Calculated properties

r²SCAN predicts that a two-dimensional crystal of Sn2VS4Se2 has a max. atomic spin moment m_s of 1.206 Bohr magnetons.

PET-OMAD-S (machine-learned potential) predicts that ZrNbN2 [P3m1, No. 156] has a C44 of 185.8 GPa, a polycrystalline Poisson's ratio ν (Hill average) of 0.288, a longitudinal sound speed in the polycrystalline material of 7.374 km s⁻¹, an aggregate shear-wave velocity V_S of 4.026 km s⁻¹ and a Debye temperature from elastic constants of 599.0 K.

PBE gives Sr2PbTiO6 [P4mm, No. 99] a lattice constant a of 3.913 angstrom, a length of lattice vector c of 9.851 angstrom, a crystallographic density D_x of 5.793 g/cm3, an average nearest-neighbour interatomic distance of 2.103 angstrom and a shortest Sr–X distance (X in the first shell) of 2.521 angstrom.

AM05 gives Li3Sb [P4/mmm] a V/N of 18.0 A^3/atom. In the lab, Li3Sb (Fm-3m) shows a volume of 17.64 Å³/atom (diffraction).

PET-OMAD-S (machine-learned potential) predicts that Pb4AsTe2Br [P1, No. 1] (Cm order) has an energy per atom referenced to the C2/m atomic arrangement of -0.343 meV atom⁻¹.

r²SCAN predicts that Li5PS4Cl2 [Amm2, No. 38] (-1.5% uniaxial strain along [010]) has a calculated minimum direct band gap of 3.196 eV.

HSE06@PBE gives ordered HfS1.2Se0.8 [P3m1, No. 156] a calculated minimum direct band gap of 1.902 eV.

rSCAN gives HgI [P63mc] (remark: doubtful: it includes the strain energy of another functional's geometry) a total-energy difference E − E_I4/mmm of 305.3 meV atom⁻¹.